Computed values

When bulk Ga2O3 (β, C2/m) is measured, the optical gap is 4.7 eV (single crystal, (100) face, UV transmission). When the (100) surface of β-Ga2O3 [C2/m] (18.2 Å film) is calculated with HSE06@PBE, the theoretical E_g is 3.7 eV. When Ga3PAs2 [Imm2, orthorhombic] is calculated with PBEsol, the theoretical E_g is 0.8 eV. Experimentally, Cd0.5Zn0.5S0.5Se0.5 (wurtzite, P63mc) has a band gap of 2.43 eV (film, 300 K, optical transmission). We ran PBE on the (11-20) facet of CdZnSSe [P3m1, trigonal] (8.1 Å film) and found that its theoretical E_g is 2.0 eV. When ZnCd2F2Br4 [I4/mmm, tetragonal] is calculated with HSE06, the theoretical E_g is 3.2 eV.